Simulation summary

* In2STe2 (I41md): r2SCAN meta-GGA volume 41.1 Å³ per atom
* CsRbBr2F2 (I4mm), at 4 GPa: r2SCAN meta-GGA volume 25.2 Å³ per atom
* BTeF (Amm2): PET-MAD-S 1.6+D3(BJ) (machine-learned potential) volume 24.2 Å³ per atom
* ordered Ge0.25Si0.75 (P-4m2): DFT-LDA volume 20.4 Å³ per atom
* ordered Mg0.2Zn0.6Cd0.2Te (P1): PET-OMat-S (machine-learned potential) volume 31.8 Å³ per atom
* ordered Mg0.25Zn0.75O (P-4m2), biaxially strained by +3% in the (001) plane: r2SCAN meta-GGA volume 11.9 Å³ per atom
* ordered In0.25Ga0.75As (Amm2): r2SCAN meta-GGA volume 24.2 Å³ per atom
* La2NiP2 (I4/mmm), biaxially strained by +3% in the (100) plane: r2SCAN meta-GGA volume 26.0 Å³ per atom
* Sr2Mg2Zn3AgSi4 (Cm): DFT (PBEsol) volume 19.7 Å³ per atom
* Rb4BiAsSb4 (Fmm2): DFT (PBEsol) (remark: doubtful: it relaxed to a cell whose proportions differ from the given one's by over 8%) volume 39.5 Å³ per atom
* ordered Hf0.5Zr0.5S2 (P-3m1): MACE-MPA-0+D3(BJ) (machine-learned potential) volume 21.8 Å³ per atom
* chalcopyrite silver aluminum sulfide: HSE06 hybrid DFT volume 21.4 Å³ per atom; vs measured: volume 20.80 Å³/atom (diffraction)